rutile-type TeO2: calculated and measured properties

Lattice constant c: expt.: 3.778 Å (diffraction) | calculated: PBEsol 3.388 Å; PBE 3.421 Å
Lattice constant a: expt.: 4.799 Å (diffraction) | calculated: PBEsol 5.047 Å; PBE 5.096 Å
Volume: expt.: 14.50 Å³/atom (diffraction) | calculated: PET-OMat-S (machine-learned potential) 14.78 Å³/atom; r2SCAN 14.47 Å³/atom; PBEsol+D3(BJ) 14.04 Å³/atom; SevenNet-0 (machine-learned potential) 14.77 Å³/atom; SevenNet-l3i5 (machine-learned potential) 14.79 Å³/atom; HSE06 14.29 Å³/atom; r2SCAN+rVV10 14.36 Å³/atom; PBEsol 14.39 Å³/atom; MACE-MPA-0 (machine-learned potential) 15.04 Å³/atom; r2SCAN+D3(BJ) 14.3 Å³/atom; PBE 14.81 Å³/atom; PET-OMAD-S (machine-learned potential) 14.73 Å³/atom